Calculated properties

At the r2SCAN, at 0 K, by one route level, CsBiO2 [C2/c, No. 15] shows a Psp of 0 μC/cm². According to DFT-r2SCAN, the (0001) surface of CaNbB4 [P6/mmm] has a work function of 3.3 eV. At the r2SCAN+rVV10 level, ilmenite NaBiO3 shows a mean atomic volume of 14 Å³/atom. As measured, NaBiO3 (R-3) has a volume of 14.30 Å³/atom (diffraction). According to DFT-r2SCAN, the Sc20O19(120) surface [I4/m, No. 87] (remark: on (120), next to Sc) has a kinetic barrier to dissociation of surface-bound CH4 with the r2SCAN meta-GGA of 0.96 eV, a r2SCAN E_act for surface dissociation of CH4 (gas-phase initial state) of 0.81 eV, a r2SCAN dissociative adsorption energy of CH4 (adjacent fragments) of -1.03 eV and a r2SCAN transition-state energy for CH4 dissociation of 0.81 eV. At the r2SCANh level, Ag4ScIr3(SO4)8 [P-1, No. 2] (no spin) shows a mean atomic volume of 13 Å³/atom. At the DFT-r2SCAN level, the YNiCuSi2(103) surface [I-4m2, No. 119] (no spin) shows a surface formation energy of 1.5 J m⁻². At the DFT-r2SCAN level, Co8Ni23In [P4/mmm, No. 123] shows a calculated band gap of 0.0 eV. At the a learned potential level, Lu3Co2Si3 [Cmcm, No. 63] (pair: Co Si) shows a lowest two-atom swap energy from a machine-learned potential (MLIP-relaxed cells, no DFT relaxation) of 1.72 eV and an energy above the parent crystal of the most favorable other chemical ordering, from a machine-learning interatomic potential in cells optimized by it and not by DFT (smallest cells, or any if clearly below the parent) of 45 meV/atom. At the DFT-r2SCAN level, Gd2Co2AlC [Immm] (remark: the magnetic order is undecided) shows a maximum magnetic moment on an individual atom of 7.01 μ_B, a magnetization of 0.00 T, a magnitude of the spin polarization at the Fermi level of 0.00 % and an energy advantage of parallel spin alignment over the best alternative arrangement of -2 meV per magnetic atom. According to HSE06+D3, GeSiSe3 [P21/c, No. 14] has a mean atomic volume of 24 Å³/atom. At the DFT-r2SCAN level, ZnHf23N12 [Pmm2, No. 25] shows a density of 13.06 g cm⁻³, an energy above the convex hull of competing phases of 116 meV/atom, a cohesion energy of 6.96 eV per atom and a DOS at the Fermi level of 0.36 per eV per atom. At the DFT-r2SCAN level, ZrNbGa [I4/mmm] shows a calculated band gap of 0.0 eV. According to optB86b-vdW, 2Ha-TaSe2 has a formation energy from the elements of -0.8 eV per atom. According to r2SCAN+rVV10, BaSn2P2 [R-3m, No. 166] has a mean atomic volume of 32 Å³/atom. At the RPBE level, the Tb2Pd5Ge2(001) surface [P4/mmm, No. 123] shows a DFT (RPBE) adsorption energy for O* of -1.54 eV, an adsorption energy of CO calculated with the RPBE functional of -0.90 eV and a RPBE ΔΔE_ads (O − CO) of -0.641 eV. According to r2SCAN+rVV10, the CaGdMg2(110) surface [P4/mmm, No. 123] has a surface formation energy of 0.8 J m⁻². At the DFT-r2SCAN level, the (210) surface of Mg4(CN2)N2 [Pnma] shows a surface formation energy of 1.1 J m⁻². According to r2SCAN+rVV10, MgInGaTe4 [I-4, No. 82] has a density of 5.10 g cm⁻³, an energy above the convex hull of competing phases of -2 meV/atom and a cohesion energy of 3.07 eV per atom. According to r2SCAN+rVV10, AcH2I [P-3m1, No. 164] has a mean atomic volume of 23 Å³/atom. According to DFT-r2SCAN, the CaAl12(321) surface [I4/mmm, No. 139] has a surface formation energy of 0.9 J m⁻². At the G0W0@r2SCAN level, BaNd2S4 [Pnma, No. 62] (remark: 4f levels left out) shows a G0W0-corrected r2SCAN minimum direct band gap of 3.04 eV and an energy of the minimum direct gap above Eg in r²SCAN-based G₀W₀ of 0.00 eV. According to r2SCAN+rVV10, Sc6NiTe2 [P-62m, No. 189] has a mean atomic volume of 21 Å³/atom. According to DFT-r2SCAN, the HfCoGe(101) surface [Pnma, No. 62] has a work function of 3.7 eV. According to DFT-r2SCAN, CaB2C2 [I4/mcm, No. 140] has a calculated minimum direct band gap of 1.03 eV. According to DFT-HSE06, NaYTe2 [R-3m, No. 166] has a calculated band gap of 1.9 eV. At the HSE06+D3 level, ZnC2Se2O6F6 [R-3, No. 148] shows a formation energy from the elements of -1.2 eV per atom. According to vdW-DF-cx, Nb3Te2 [I4/mmm] has a magnetic moment per atom of 0.0 μ_B/atom. At the DFT-r2SCAN level, Fe5Pt [Cmmm, No. 65] shows a formation energy from the elements of -0.2 eV per atom. At the DFT-r2SCAN level, ordered Hf0.2Zr0.8N [R-3m, No. 166] shows a formation energy from the elements of -1.8 eV per atom. According to HSE06 with spin-orbit coupling where it matters, at 300 K, ordered CdTe0.2S0.8 [I-4, No. 82] (carriers: holes) has a valence-band DOS effective mass md* from HSE06 of 0.95 m0. At the DFT-r2SCAN level, Sc5SeS5 [C2/m] shows an elongation of the equilibrium crystal shape of 1.02, an ECS flatness of 1.156, a dominant facet family's share of the equilibrium crystal shape (ECS) area of 37 %, a Wulff-shape surface energy Σγ_hkl A_hkl/ΣA_hkl of 0.58 J m⁻², a 5 nm particle formation energy of -2.019 eV per atom and a sphericity of the Wulff shape of 0.81. At the r2SCAN+rVV10 level, kesterite Cu2CdSnSe4 [I-4, No. 82] shows a Wulff-shape surface energy Σγ_hkl A_hkl/ΣA_hkl of 0.56 J m⁻², a dominant facet family's share of the equilibrium crystal shape (ECS) area of 40 %, an ECS flatness of 1, an elongation of the equilibrium crystal shape of 1.14, a sphericity of the Wulff shape of 0.95 and a 5 nm particle formation energy of -0.324 eV per atom.